compound & space group & method & calculated band gap [eV] & experiment \\
\hline
Mn$_3$In$_2$Te$_3$O$_{18}$ & R32 & r²SCAN & 2.10 & - \\
WMoTeSe3 & Pmn21 & HSE06 & 1.07 & - \\
LiAgAu$_2$Ti$_2$O$_6$ & C2/m & HSE06 & 1.71 & - \\
Ba8As2S5 & I4/mmm & HSE06 & 0.00 & - \\
Si$_6$P$_2$S$_9$ & C2 & HSEsol & 2.96 & - \\
CuAlTe$_2$ & I-42d & HSE06 & 2.19 & band gap 2.06 eV (chalcopyrite, 300 K) \\
Mg$_3$CdBeTe$_5$ & P2$_1$ & r2SCAN+rVV10 & 2.77 & - \\
BeGeN$_2$ & Pbam & HSE06 & 4.83 & BeGeN2 (Pmc21): band gap 4.9 eV (powder, diffuse reflectance) \\
BaPbTi2O6 & I4mm & HSE06 & 3.26 & - \\
Rb$_2$HI & R-3m & HSE06 & 4.43 & - \\
Ba$_2$WP$_3$ & C2/m & HSE06 & 0.49 & - \\
InSnNb2S4 & P3m1 & r²SCAN & 0.00 & - \\
SnIrCl$_5$ & P2$_1$ & HSE06 & 3.33 & - \\
OsC3O3F2 & P31 & r²SCAN & 4.10 & - \\
Zn$_2$Al$_3$Sb$_3$Te$_2$ & C2 & an optimally tuned hybrid with spin-orbit coupling & 2.03 & - \\
CsCaYTe$_3$ & P2$_1$/m & HSE06 & 1.99 & - \\
Zn$_2$AuInSe$_4$ & I-42m & HSE06 & 0.94 & - \\
HfAl$_4$C$_4$ & P-6m2 & HSE06 & 0.00 & - \\
In$_4$AsP$_3$ & I-42m & HSE06 & 1.16 & - \\
WRu$_2$Ir & P4/mmm & r²SCAN & 0.00 & - \\
Zn$_2$SiO$_4$ & Fd-3m & HSE06 & 4.58 & Zn2SiO4 (willemite, R-3): band gap 5.4 eV \\
SrCa$_3$Se$_4$ & R-3m & HSE06 & 2.95 & - \\
NaLiBi$_2$Se$_4$ & R-3m & G0W0 with spin-orbit coupling & 1.19 & - \\
Mg$_4$S$_5$Cl$_6$ & P-1 & HSE06 & 3.74 & - \\
Y$_2$RuAl & Fm-3m & r²SCAN & 0.00 & - \\
Cu$_4$GeO$_4$ & I-4m2 & HSE06 & 2.04 & - \\
NaAlTe$_2$ & Fdd2 & r2SCAN+rVV10 & 2.71 & - \\
paraelectric LiNbO$_3$ & R-3c & HSE06 & 3.94 & LiNbO3 (phase not stated): band gap 4.19 eV (6 K, indirect, optical absorption) \\
AgVF6 & R-3 & r²SCAN & 1.69 & - \\
InPO$_4$ & I4$_1$/amd & evGW0 & 6.48 & InPO4 (orthorhombic, Cmcm): band gap 4.5 eV \\
ReBr3 & R-3m & HSE06 & 1.46 & - \\
Ca$_8$PdGe$_{11}$O$_{32}$ & C2/m & HSE06 & 4.39 & - \\